{"formula": "Fe1 Te2", "case": "film with its surfaces parallel to the (010) planes, thickness: approx. 9 Å", "xc": "PBEsol", "work function [eV]": 4.8}
{"formula": "Pb2 Se1 Te1(11-20)", "sg": "R-3m", "case": "6.6 Å slab", "xc": "PBEsol", "work function [eV]": 4.5}
{"formula": "C1 Ge1 Pb2(11-20)", "sg": "R3m", "case": "8.1 Å slab", "xc": "PBE", "remark": "doubtful: the cells may differ in a second way, such as a distortion that only some of them made, so their differences needn't come from the stated change", "work function [eV]": 3.8}
{"formula": "PtTe2", "sg": "P-3m1", "case": "(10-10) surface, 10.5 Å film", "lab value": "PtTe2 (1T, P-3m1): work function 4.65 eV (single crystal, (001) face, ultraviolet photoelectron spectroscopy)", "xc": "WC", "work function [eV]": 4.9}
{"formula": "TiWAgCu2", "sg": "I4mm", "case": "(110) surface, 3.8 Å film", "xc": "r2SCAN", "work function [eV]": 4.1}
{"formula": "WTe2", "case": "neutral W vacancy in a sheet, 36-atom cell", "xc": "LDA", "work function [eV]": 4.4}
{"formula": "Ge1 Si1 Ti1(0 0 1)", "sg": "C2/c", "case": "8.6 Å slab", "xc": "LDA", "work function [eV]": 4.1}
{"formula": "Hf2Mo2CN", "sg": "Cmmm", "case": "(100) surface, 13.9 Å film", "xc": "PBE", "work function [eV]": 3.7}
{"formula": "Co1 Ge3 Hf3 Pd2(0 1 0)", "sg": "Amm2", "case": "11.8 Å slab", "xc": "PBE", "work function [eV]": 3.7}
{"formula": "Hf2 Nb1 Se8 Ta1", "case": "freestanding sheet", "xc": "PBEsol", "work function [eV]": 5.0}
{"formula": "MgGeN2", "sg": "R-3m", "case": "(10-10) surface, 3.4 Å film", "xc": "PBE", "work function [eV]": 5.3}
{"formula": "MnP-type PtSi(0 0 1)", "case": "14.8 Å slab", "lab value": "PtSi (Pnma): work function 4.97 eV", "xc": "PBE", "work function [eV]": 4.7}
{"formula": "Pd1 Sn1", "case": "film with its surfaces parallel to the (100) planes, ~9 Å thick, outermost Sn replaced by Bi", "xc": "PBE", "work function [eV]": 4.1}
{"formula": "LiAg2Ga", "sg": "Fm-3m", "case": "(110) surface, 9.0 Å film", "xc": "revPBE", "work function [eV]": 4.0}
{"formula": "Ti(0001)", "sg": "P6/mmm", "case": "12.1 Å slab", "lab value": "Ti (hcp, P63/mmc): work function 4.45 eV ((0001) face)", "xc": "PBEsol", "work function [eV]": 3.4}
{"formula": "Hf1 Zn1 Zr1", "case": "film with its surfaces parallel to the (110) planes, ~9 Å thick, outermost Zn replaced by Mg", "xc": "PBEsol", "work function [eV]": 4.2}
{"formula": "HfZrN2", "sg": "P-6m2", "case": "(11-20) surface, 4.7 Å film", "xc": "PBEsol", "work function [eV]": 3.8}
{"formula": "Ge2 P2 Te1", "sg": "P-3m1", "case": "freestanding sheet, 3-layer stack", "xc": "rSCAN", "work function [eV]": 5.2}
{"formula": "Bi2Sb2SeTe5", "case": "I substituting for Te (next to 1 Bi and 2 Sb) in a sheet, 20% I", "xc": "PBEsol", "remark": "doubtful", "work function [eV]": 4.5}
{"formula": "Co1 Fe2 Ni1(1 1 0)", "sg": "Pmmm", "case": "8.1 Å slab", "xc": "LDA", "work function [eV]": 5.0}
{"formula": "Al1 In1 S1 Te2", "case": "iodine replacing tellurium (I_{Te}) (6-fold site) in a sheet, with 7.14% iodine", "xc": "PBE", "remark": "doubtful", "work function [eV]": 5.3}
{"formula": "Co2 Rh1(0 1 0)", "sg": "Immm", "case": "9.0 Å slab", "xc": "PBEsol", "work function [eV]": 4.8}
{"formula": "Mo1 W1(1 0 0)", "sg": "Cmmm", "case": "11.1 Å slab", "xc": "PBEsol", "work function [eV]": 4.1}
{"formula": "C1 Nb1(10-10)", "sg": "P63/mmc", "case": "5.4 Å slab", "lab value": "C1 Nb1 (Fm-3m): work function 4.02 eV (298 K)", "xc": "r2SCAN", "work function [eV]": 3.8}